DFT results

crystal  symmetry  case  theory  result  experimental value
GaInP2  P-4m2  -  PBEsol  cell volume per atom 22.7 Å3/atom  -
alpha′-Ag3In  -  7.5 GPa  PBEsol  lattice parameter along the a axis 4.055 Å; theoretical density 10.92 g/cc; avg. NN distance r_NN 2.867 Å; minimum first-shell distance around Ag 2.867 Å; largest Ag–ligand distance in the first coordination shell 2.867 Å; ΔV/V -6.010 %  Ag3In (Pm-3m) at ambient pressure: a = 4.144 Å (diffraction)
ZnO  F-43m  uniaxial [001] strain of -2%  PBEsol  v_t (polycrystal) 2.584 km s⁻¹; Debye temperature from elastic constants 382.0 K  unstrained ZnO (P63mc): transverse speed of sound 2868 m/s (ceramic, conventionally sintered, extrapolated to zero porosity, ultrasonic velocity); unstrained ZnO (wurtzite, P63mc): Debye temperature 416 K (extrapolated to 0 K)
L11 PtCu  -  20 GPa  r2SCAN  mean carrier speed at the Fermi energy 8.535 10⁵ m/s; Drude plasma energy ħω_p averaged over directions 7.592 eV; Drude plasma frequency for light polarized in the basal plane 8.486 eV; bare c-axis plasma frequency ω_p,c 5.375 eV; ⟨ρλ⟩ (orientational average) 7.819 10⁻¹⁶ Ω m²; basal-plane resistivity scaling figure of merit (ρ_0λ) 6.367 10⁻¹⁶ Ω m²  -